{"compound": "1T-HfS2", "system": "(0001) plane strained biaxially by +2%", "method": "DFT-LDA", "volume [Å³/atom]": 21.4}
{"compound": "CdGa2SiO6", "space_group": "P-3m1", "method": "PBE+D3(BJ)", "E_f [eV atom⁻¹]": -1.68}
{"compound": "TiReSe4", "space_group": "P-6m2", "method": "DFT (PBE)", "calculated electronic band gap [eV]": 0.00}
{"compound": "hexagonal CdS", "system": "+3% axial strain along [11-20] at fixed cross-section", "method": "MACE-MPA-0+D3(BJ) (machine-learned potential)", "remark": "without LO-TO splitting", "maximum zone-center phonon frequency (no LO-TO splitting) [cm^-1]": 277, "experimental value": "CdS (F-43m): highest zone-centre phonon 246 cm⁻¹ (film, 4.1 nm, 100 K, in situ resonant Raman)"}
{"compound": "CuPt-ordered Ga2PAs", "space_group": "R3m", "system": "(0001) plane strained biaxially by +2.25%", "method": "RPBE", "volume [Å³/atom]": 24.0}
{"compound": "BP", "space_group": "P63/mmc", "method": "DFT (PBE)", "density of states N(E) averaged over approximately E_F ± 0.2 eV [states/eV per atom]": 0.269, "average Fermi velocity [10⁵ m/s]": 10.47}
{"compound": "In8N5Sb3", "space_group": "Pm", "method": "DFT (PBE)", "density of states N(E) averaged over approximately E_F ± 0.4 eV [states/eV per atom]": 0.216}
{"compound": "Hf3SSe5", "space_group": "P3m1", "method": "PBE+D3(BJ)", "remark": "doubtful: the gap is so narrow that the bands may be inverted", "harmonic mean of the directional hole effective masses [m₀]": 0.252}